First-principles data

At the r²SCAN+U+rVV10 shifted to the HSE06 gap level, Mg2CrBr6 in C2/m shows a refractive index at long wavelengths of 1.84, an electronic permittivity of 3.39, a refractive index at 589 nm of 1.88, a birefringence at long wavelengths of 0.050, a birefringence at 589 nm of 0.055 and an onset of direct absorption at 1 per μm of 3.73 eV.
At the r²SCAN+rVV10 shifted to the HSE06 gap level, C10H16N2O8Pd in P1 shows a refractive index at long wavelengths of 1.68, an electronic permittivity of 2.83, a refractive index at 589 nm of 1.70, a birefringence at long wavelengths of 0.167, a birefringence at 589 nm of 0.183 and a Abbe number of 47.
At the r²SCAN shifted to the HSE06 gap level, TlVO2F2 in P21/m shows a refractive index at long wavelengths of 2.05, an electronic permittivity of 4.21, a refractive index at 589 nm of 2.15, a birefringence at long wavelengths of 0.366, a birefringence at 589 nm of 0.474 and a Abbe number of 13.
According to r²SCAN shifted to the HSE06 gap, NpNF in Pmmn has a refractive index at long wavelengths of 2.69, an electronic permittivity of 7.22, a refractive index at 589 nm of 3.22, a birefringence at long wavelengths of 0.484, a birefringence at 589 nm of 0.793 and an onset of direct absorption at 1 per μm of 1.87 eV.
According to r²SCAN+rVV10 shifted to the HSE06 gap, AgPF6 in R-3m has a refractive index at long wavelengths of 1.49, an electronic permittivity of 2.22, a refractive index at 589 nm of 1.50, a birefringence at long wavelengths of 0.010, a birefringence at 589 nm of 0.010 and a Abbe number of 110.
According to r²SCAN shifted to the HSE06 gap, CsWO2F3 in Imma has a refractive index at long wavelengths of 1.65, an electronic permittivity of 2.72, a refractive index at 589 nm of 1.67, a birefringence at long wavelengths of 0.188, a birefringence at 589 nm of 0.205 and a Abbe number of 46.
According to r²SCAN shifted to the HSE06 gap, SrPb2HgF8 in Pmmm has a refractive index at long wavelengths of 1.73, an electronic permittivity of 2.98, a refractive index at 589 nm of 1.76, a birefringence at long wavelengths of 0.010, a birefringence at 589 nm of 0.012 and a Abbe number of 34.
At the r²SCAN+rVV10 shifted to the HSE06 gap level, C14H13BrN2O2S in P-1 shows a refractive index at long wavelengths of 1.83, an electronic permittivity of 3.36, a refractive index at 589 nm of 1.90, a birefringence at long wavelengths of 0.251, a birefringence at 589 nm of 0.328 and a Abbe number of 14.
According to r²SCAN shifted to the HSE06 gap, yttrium fluoride in Cmcm has a refractive index at long wavelengths of 1.57, an electronic permittivity of 2.46, a refractive index at 589 nm of 1.58, a birefringence at long wavelengths of 0.050, a birefringence at 589 nm of 0.051 and a Abbe number of 100. When YF3 (Pnma) is measured, the refractive index is 1.46 (at 2500 nm) and the electronic permittivity is 2.453 (along c, 295 K, polarized infrared reflectance).
According to r²SCAN shifted to the HSE06 gap, BaCu2GeS4 in P3121 has a refractive index at long wavelengths of 2.52, an electronic permittivity of 6.35, a refractive index at 589 nm of 2.74, a birefringence at long wavelengths of 0.007, a birefringence at 589 nm of 0.030 and an onset of direct absorption at 1 per μm of 2.43 eV.
At the r²SCAN+U+rVV10 shifted to the HSE06 gap level, LiAgMnI4 in I-4 shows a refractive index at long wavelengths of 1.99, an electronic permittivity of 3.95, a refractive index at 589 nm of 2.06, a birefringence at long wavelengths of 0.005, a birefringence at 589 nm of 0.003 and a Abbe number of 20.
According to r²SCAN shifted to the HSE06 gap, Nb2Ir2GeSi in Pm has a refractive index at long wavelengths of 4.11, an electronic permittivity of 16.9, a refractive index at 589 nm of 5.19, a birefringence at long wavelengths of 0.001, a birefringence at 589 nm of 0.006 and an onset of direct absorption at 1 per μm of 1.85 eV.
According to r²SCAN+U+rVV10 shifted to the HSE06 gap, Sn3VBr8 in R-3m has a refractive index at long wavelengths of 2.22, an electronic permittivity of 4.95, a refractive index at 589 nm of 2.35, a birefringence at long wavelengths of 0.103, a birefringence at 589 nm of 0.115 and an onset of direct absorption at 1 per μm of 3.08 eV.
According to r²SCAN shifted to the HSE06 gap, SeO2 in P41212 has a refractive index at long wavelengths of 2.13, an electronic permittivity of 4.52, a refractive index at 589 nm of 2.21, a birefringence at long wavelengths of 0.132, a birefringence at 589 nm of 0.137 and a Abbe number of 17. As measured, SeO2 (P42/mbc) has a refractive index of 1.76 (at 589 nm) and a size of the birefringence of 0.03 (at 589 nm).
At the r²SCAN shifted to the HSE06 gap level, LiPuO2(AsO4) in P-1 shows a refractive index at long wavelengths of 1.82, an electronic permittivity of 3.33, a refractive index at 589 nm of 1.86, a birefringence at long wavelengths of 0.069, a birefringence at 589 nm of 0.057 and a Abbe number of 27.
At the r²SCAN shifted to the HSE06 gap level, BaPa2O6 in P-3m1 shows a refractive index at long wavelengths of 2.11, an electronic permittivity of 4.46, a refractive index at 589 nm of 2.16, a birefringence at long wavelengths of 0.084, a birefringence at 589 nm of 0.083 and a Abbe number of 30.